Simulation summary

Formula  Symmetry  System  Functional  Result  observed
Ta5Ga3  #140  -  PBE  heat of formation -0.25 eV per atom  formation enthalpy = -226.4 kJ/mol (powder, direct synthesis calorimetry at 1373 K)
BaCO3  #160  NSP calculation  r²SCAN  atomic volume 15.0 A^3/atom  BaCO3 (Pnma): volume = 15.23 Å³/atom (diffraction)
FeO  #131  double counting: following, kelvin: 600  PBEsol+DMFT at 600 K, paramagnetic  Eg (DMFT, paramagnetic) 1.1 eV; largest screened local moment along one axis from paramagnetic DMFT 3.8 μ_B; largest equal-time local moment along one axis in DMFT 3.86 μ_B  -
TiSnF8  #38  -  r2SCAN+rVV10  calculated smallest valence-to-conduction band separation at the same k-point 4.54 eV  -
FeCoRhZn  F-43m  -  r²SCAN  heat of formation -0.22 eV per atom  -
LiLu2Os3  #194  NSP calculation  r²SCAN  modulus of rigidity (G) 45 GPa; Young modulus 123 GPa  -
Cu2CoMnS4  #121  -  r²SCAN  heat of formation -0.54 eV per atom  -
Na2H2F3(HF2)  #38  -  HSE06  calculated electronic band gap 9.14 eV  -
2H-BaCoO3  #194  double counting: fixed, kelvin: 600  PBEsol+DMFT at 600 K with a fixed double counting, paramagnetic  Eg (DMFT, paramagnetic) 0.0 eV; DMFT quasiparticle mass enhancement m*/mb 2.4; DMFT-calculated electronic heat capacity coefficient per f.u. 46.0 mJ/(mol K²); largest screened local moment along one axis from paramagnetic DMFT 0.8 μ_B; largest equal-time local moment along one axis in DMFT 1.56 μ_B  -
Y2NiSi2  #12  -  r²SCAN  net spin moment 0.13 μB/atom  -
Cd(OH)F·2H2O  Cm  -  r2SCAN+D4  net spin moment 0.00 μB/atom  -
VOCl2  #44  -  r2SCAN+U+rVV10  atomic volume 18.6 A^3/atom  -